First-principles data

When rhombohedral Ga6InP7 [R3m] (+2% isotropic strain within the (0001) plane) is calculated with r2SCAN, the lowest optical phonon at the zone centre (negative if imaginary) is 42.36 cm⁻¹.

When rhombohedral Al2BGaP4 [R3m] (-1.2% isotropic strain within the (0001) plane) is calculated with PBEsol, the computed band gap is 0.8 eV.

When half-Heusler LiNZn (+1% [111] uniaxial strain) is calculated with HSE06@PBE, the computed smallest direct gap is 1.882 eV. Measurements on unstrained LiNZn (F-43m) find a band gap of 1.98 eV (photoacoustic spectroscopy).

We ran PET-OMat-S (machine-learned potential) on trigonal Al2BaSi2 [P-3m1] and found that its energy of formation is -0.3 eV per atom.

We ran PBEsol on monoclinic As4Co3Rh [Pm] and found that its longitudinal speed of sound in a polycrystal is 5.682 km/s, its transverse speed of sound in a polycrystal is 3.025 km/s and its elastic Debye temperature is 422.6 K.

When tetragonal AgBr4Cu2 [I-4] is calculated with LDA, the computed band gap is 0.0 eV.

When tetragonal Ca4PbTe5 [I4/mmm] (+5.4% shear, axes [100] and [001]) is calculated with r2SCAN, the energy relative to the unstrained cell is 5.507 meV/atom and the shear stress is 0.989 GPa.

We ran r2SCAN on CdHg3Te4 [R3m] and found that its lowest optical phonon at the zone centre (negative if imaginary) is 17.78 cm⁻¹ and its lattice thermal conductivity across the c axis at 300 K is 1.135 W/(m K).

We ran r2SCAN on tetragonal AlRu3Ti2 [P4/mmm] (+3.6% isotropic strain within the (001) plane) and found that its strain normal to the (001) plane is -1.988 %.

When tetragonal Mg2O3Zn [I4/mmm] (-2.4% [110] uniaxial strain) is calculated with PBE0, the computed band gap is 5.0 eV.

We ran PBEsol on orthorhombic Al6AsP5 [C222] and found that its hole mass (harmonic mean over directions) is 0.324 m_e, its shear modulus (Hill average) is 44.64 GPa, its Young's modulus (Hill average) is 113.8 GPa, its Poisson's ratio (Hill average) is 0.275 and its Vickers hardness (empirical estimate) is 6.741 GPa.

When trigonal Cd3LaY2 [P-3m1] is calculated with PET-MAD-S 1.6 (machine-learned potential), the shear modulus (Hill average) is 22.57 GPa, the Young's modulus (Hill average) is 59.87 GPa, the highest zone-centre vibration of the computed cell is 125.9 cm⁻¹, the energy of mixing from LaCd and YCd in the Pm-3m structure is 8.891 meV/atom, the Poisson's ratio (Hill average) is 0.326 and the longitudinal speed of sound in a polycrystal is 3.640 km/s.